Calculated properties

formula & space group & system & functional & remark & result & measured \\
\hline
SnGe7 & Pmm2 & - & GFN1-xTB (tight binding) & - & calculated gap between the highest occupied and lowest unoccupied levels 0.000 eV & - \\
Y3ScIn4O12 & R3 & - & DFT-PBE & - & volume per atom 13.6 A^3/atom & - \\
InGa$_{5}$As$_{6}$ & Pm, #6 & Sn-on-As substitution (site 3 of 6), Sn doping level: 4.17% & DFT-PBEsol & - & unit cell dimension a 7.056 Å; lattice parameter b 4.034 Å; lattice constant c 10.00 Å; average distance from the dopant site to its 4 nearest neighbors 2.623 Å; volumetric strain based on volume per atom 0.847 % & - \\
RuNi$_{7}$Si$_{4}$ & C2/m, #12 & - & DFT-PBEsol & - & volume per atom 11.0 A^3/atom & - \\
α-SnSe & - & two-dimensional structure, layer count 1 & HSE06@PBE & - & calculated direct band gap 1.429 eV & bulk SnSe (Pnma): smallest direct gap = 1.3 eV (bulk) \\
In$_{6}$Se$_{5}$S & Cm, #8 & neutral Se vacancy defect (site 1 of 5), calculated in a cell of 36 atoms & PBE+D3 & - & calculated largest E$_{g}$ near the Fermi energy 0.462 eV; calculated gap between the highest occupied and lowest unoccupied levels 0.462 eV & - \\
In$_{4}$P$_{2}$AsSb & Amm2, #38 & neutral In vacancy defect (next to 2 As and 2 P), 32-atom simulation cell, with respect to the elemental phases & PET-OMat-S (machine-learned potential) & - & defect formation enthalpy ΔH$_{f}$ 3.18 eV & - \\
NaLaOSe & R3m, #160 & (11$\bar{2}$0) surface plane, d$_{slab}$ = 10.0 Å & HSE06@PBE & - & ionisation energy 4.80 eV & - \\
Cs$_{3}$BrI$_{2}$ & Cmmm, #65 & (100) surface plane, d$_{slab}$ = 6.3 Å & PBE0@PBE & - & ionisation energy 5.94 eV & - \\
zinc-blende InSb & - & (110) surface plane, d$_{slab}$ = 6.9 Å & DFT-PBE & - & conduction band minimum below the vacuum level 4.06 eV & electron affinity = 4.59 eV (single crystal, (110) face, photoelectric threshold minus gap) \\
rock-salt SnTe & Fm-3m & (110) surface, 9.1 Å film & DFT-PBE & - & ionisation energy 4.52 eV & - \\
MoWS$_{4}$ & Cm, #8 & two-dimensional structure, 2 ML & HSE06@PBE & - & calculated band-gap energy 1.79 eV & MoWS4 (alloy, P63/mmc): optical gap = 1.87 eV (1 layer, reflectance contrast at room temperature) \\
V$_{6}$OsGe & Pm$\bar{3}$, #200 & - & DFT-PBE & - & unit cell dimension a 4.774 Å & - \\
B4 ZnO & - & (10$\bar{1}$0) surface plane, d$_{slab}$ = 5.6 Å & DFT (r2SCAN) & - & specific surface energy 1.04 J m-2 & - \\
Heusler Ni$_{2}$ZnGe & - & - & DFT-PBEsol & - & density of states N(E) averaged over approximately E$_{F}$ ± 0.4 eV 0.515 states/eV per atom & - \\
ZrTiO$_{4}$ & I$\bar{4}$m2, #119 & - & DFT-PBE & doubtful & volume per atom 13.1 A^3/atom & - \\
SnPbSSe & R3m, #160 & - & WC & doubtful: the k-points may have missed a band edge, or a crossing of bands & calculated gap between the highest occupied and lowest unoccupied levels 0.057 eV & - \\
Ba$_{3}$SrAg$_{8}$As$_{8}$ & I4/mmm, #139 & - & DFT-PBE & - & mass per unit volume 6.855 g/cc; mean NN distance 2.822 Å; unit cell dimension a 6.370 Å; lattice constant c 23.43 Å; Ba–neighbour distance averaged over the 16 closest atoms 3.599 Å; Sr–neighbour distance averaged over the 16 closest atoms 3.526 Å & - \\
Zr$_{2}$S$_{2}$SeTe & Pm, #6 & - & DFT (LDA) & doubtful: it includes the strain energy of another functional's geometry & heat of formation -1.39 eV/atom & - \\
MnZn & Pm$\bar{3}$m, #221 & (110) surface plane, d$_{slab}$ = 6.2 Å & DFT-PBEsol & - & specific surface energy 1.85 J m-2 & - \\
Al3PAs2 & P3m1 & neutral As vacancy (site 1 of 2), 54-atom cell & DFT-PBEsol & - & mean radial shift ⟨Δr⟩ of the defect's first neighbours (negative if inward) -0.277 Å; maximum atomic displacement in the host lattice 0.331 Å & - \\
Sn$_{3}$Te$_{4}$Se$_{2}$ & - & two-dimensional structure & DFT-PBE & - & mean NN distance 2.849 Å; out-of-plane distance between the outermost atoms 3.579 Å; unit cell dimension a 7.019 Å; lattice parameter b 12.17 Å; Te–neighbour distance averaged over the 3 closest atoms 2.966 Å; Se–neighbour distance averaged over the 3 closest atoms 2.770 Å & - \\
CsCl-type CsBr & Pm-3m & - & DFT-PBEsol & - & unit cell dimension a 4.247 Å & a = 4.295 Å (CsCl type, powder, 301 K, X-ray diffraction) \\
pyrite-type PdAs$_{2}$ & - & (001) surface plane, d$_{slab}$ = 6.0 Å & DFT-PBE & - & conduction band minimum below the vacuum level 4.52 eV & - \\